PBEsol run on magnesium oxide (Fm-3m), (001) surface plane, 6.3 Å film finished: CBM depth below vacuum = 1.74 eV; vs experiment: MgO (Fm-3m): electron affinity = 0.85 eV
PBE run on Ag2PdO2 (Immm), (010) surface plane, 6.8 Å film finished: vacuum work function = 5.01 eV
PBEsol run on sulvanite-type copper niobium selenide, molybdenum atom occupying a niobium lattice site, 1 in 4 finished: net spin magnetic moment per cell = 0.998 Bohr magnetons, largest local magnetic moment (spin contribution) = 0.527 Bohr magnetons
PBEsol run on CoPt2Ni (Pmmm), (110) surface plane, 6.4 Å film finished: net magnetization = 0.90 μ_B/atom
PBEsol run on L10 PdNi finished: a-axis lattice constant = 2.664 Å, c = 3.555 Å, mass density = 10.87 g/cc, mean nearest-neighbour distance = 2.590 Å, min. internuclear distance = 2.590 Å
HSE06@PBE run on magnesium silicon nitride (R3m), (11-20) surface plane, 4.6 Å film finished: VBM depth below vacuum = 5.95 eV
WC run on Ag4WO4 (I4/mmm), (110) surface, 9.9 Å film finished: computed smallest valence-to-conduction band gap at the same k-point = 0.970 eV
PBEsol run on stishovite (silica), (100) surface plane, 10.5 Å film finished: computed band gap Eg = 4.69 eV; vs experiment: bulk SiO2 (P42/mnm): optical gap = 8.75 eV (single crystal, 290 K, optical absorption threshold)